Computed values

With DFT-r2SCAN, we obtain for NiPdPt2 (space group No. 123) an average volume per atom of 14.1 A^3/atom. With r²SCAN+rVV10, we obtain for BaPb4S5 (space group No. 71) an average volume per atom of 27.5 A^3/atom. Calculations on Hf2Ru5B4 (space group No. 55) with DFT-r2SCAN yield an average volume per atom of 11.8 A^3/atom. Calculations on BaRhIrB2 (space group No. 119) with DFT-r2SCAN yield an average volume per atom of 17.6 A^3/atom. Calculations on CaFe2C2 (space group No. 70) with DFT-r2SCAN yield an average volume per atom of 11.0 A^3/atom. With DFT-r2SCAN, we obtain for BaAg2CrS4 (space group I222) an average volume per atom of 23.4 A^3/atom. With DFT-r2SCAN, we obtain for D019 WCo3 (space group No. 194) an average volume per atom of 11.5 A^3/atom. Experimentally, WCo3 (P63/mmc) has a volume of 11.69 Å³/atom (diffraction). With DFT-r2SCAN, we obtain for Pt5Cu6Au (space group No. 65) an average volume per atom of 13.6 A^3/atom. Calculations on CuAuSe2S2 (space group No. 11) with DFT-r2SCAN yield an average volume per atom of 21.0 A^3/atom. With DFT-r2SCAN, we obtain for CePd2P2 (space group I4/mmm) an average volume per atom of 17.2 A^3/atom. With DFT-r2SCAN, we obtain for CaAu8Sb3 (space group No. 1) an average volume per atom of 20.9 A^3/atom. With r²SCAN+rVV10, we obtain for C6H18FeHgN4S5Sb2 (space group P-1) an average volume per atom of 11.6 A^3/atom. Experimentally, it has a volume of 11.86 Å³/atom (296 K, diffraction). With DFT-r2SCAN, we obtain for MgTaNbO6 (space group No. 18) an average volume per atom of 11.3 A^3/atom. With DFT-r2SCAN, we obtain for Hf2AgZn6 (space group No. 191) an average volume per atom of 16.2 A^3/atom. Calculations on Sn2VI6 (space group No. 12) with r²SCAN+U+rVV10 yield an average volume per atom of 38.4 A^3/atom. Calculations on SrMgAg4Al2 (space group No. 166) with DFT-r2SCAN yield an average volume per atom of 20.6 A^3/atom. Calculations on K2SeBr2Cl4 (space group I4/mmm) with r²SCAN+rVV10 yield an average volume per atom of 27.6 A^3/atom. With r²SCAN+rVV10, we obtain for BiAuS2 (space group No. 1) an average volume per atom of 26.9 A^3/atom. With DFT-r2SCAN, we obtain for ordered LaPd2Sb1.5As0.5 (space group No. 115) an average volume per atom of 22.2 A^3/atom. With r²SCAN+rVV10, we obtain for KGe2Cl6 (space group C2/m) an average volume per atom of 28.4 A^3/atom. Calculations on Au2InGe (space group No. 59) with DFT-r2SCAN yield an average volume per atom of 20.7 A^3/atom. With r²SCAN+rVV10, we obtain for GaPTeS3 (space group No. 1) an average volume per atom of 25.1 A^3/atom. With r²SCAN+U, we obtain for NaCd2CrF8 (space group No. 65) an average volume per atom of 13.9 A^3/atom. With DFT-r2SCAN, we obtain for K2PtCl4F2 (space group No. 139) an average volume per atom of 23.3 A^3/atom.